Calculations on spinel cadmium chromium sulfide (space group Fd3̄m) (+0.75% biaxial strain in the (001) plane) with PBE (remark: doubtful) yield a hole mass (harmonic mean over directions) of 1.743 m_e.
Calculations on CuAu I (at 6 GPa) with PET-OMat-S (machine-learned potential) yield a volume of 14 Å³ per atom. Experimentally, CuAu (P4/mmm) at ambient pressure has a volume of 14.39 Å³/atom (diffraction).
With PBE+U, we obtain for CoS₂O₅ (space group C2/c) a formation energy of -1.5 eV per atom.
Calculations on Ga₂B₄N₅As (space group P3m1) (at 0.5 GPa) with PBE+D3 yield a density of states within about 0.4 eV of the Fermi level of 0.184 states/eV per atom.
With PBE, we obtain for YNaC₂O₆ (space group C2) (+0.8% uniaxial strain along [100]) a lattice constant a of 7.053 Å, a lattice constant b of 5.097 Å, a lattice constant c of 7.509 Å, a density of 3.072 g/cm³, a mean distance to the nearest neighbour of 1.509 Å and a shortest distance from Na to its first shell of neighbours of 2.392 Å.
With optB88-vdW, we obtain for NbTi₄N₅ (space group C2/m) (remark: doubtful: it includes the strain energy of another functional's geometry) a formation energy of -1.9 eV per atom.
With PBE, we obtain for a sheet of WMoSe4 (-1.6% biaxial strain in its plane) an ionization potential of 5.1 eV.
Calculations on Cd₁₃Fe (space group C2/m) (-1.5% uniaxial strain along [010]) with PBEsol yield a lattice constant a of 11.89 Å, a lattice constant b of 8.287 Å, a lattice constant c of 5.766 Å, a density of 9.054 g/cm³, a mean distance to the nearest neighbour of 2.861 Å and a shortest distance from Cd to its first shell of neighbours of 2.835 Å.
Calculations on AlInB₂Sb₄ (space group Cm) with PBEsol yield a lattice constant a of 14.01 Å, a lattice constant b of 4.036 Å, a lattice constant c of 7.027 Å, a density of 5.513 g/cm³, a mean distance to the nearest neighbour of 2.404 Å and a β of the conventional cell of 99.62 °.
Calculations on NiTbSb (space group F4̄3m) with LDA yield a largest spin moment on one atom of 5.783 μB.
Calculations on Pd₂Ba (space group Fd3̄m) (on the lattice of CaPd2) with r2SCAN yield a lowest optical phonon at the zone centre (negative if imaginary) of 83.55 cm⁻¹.
Calculations on a 2D sheet of germanium diselenide (+3.2% biaxial strain in its plane) with PBEsol yield an ionization potential of 5.9 eV.
Calculations on Pb₂GeGa₅ (space group P3m1) with PET-MAD-S 1.6 (machine-learned potential) yield a formation energy of 0.1 eV per atom.
Calculations on Cd₂PCl (space group P3m1) with LDA yield a volume of 26 Å³ per atom.
With PBEsol, we obtain for Ir₂RuSi₆ (space group P3̄m1) a formation energy of -0.5 eV per atom.
Calculations on MnP-type NiSi (space group Pnma) (-1.6% biaxial strain in the (010) plane) with r2SCAN yield a density of states within about 0.2 eV of the Fermi level of 0.227 states/eV per atom.